Calculated properties

| Formula | Symmetry | Functional | Remark | Result | experimental value |
|---|---|---|---|---|---|
| Sc4In3N7 | Immm | DFT-LDA | doubtful: it includes the strain energy of another functional's geometry | ΔHf -1.3 eV per atom | - |
| MgGeO3 | P21/m | GW (G0W0 from r2SCAN) | - | calculated lowest direct band-gap energy E_dir 6.522 eV | MgGeO3 (Pbca): optical gap 5.68 eV (polycrystal, 295 K, diffuse reflectance) |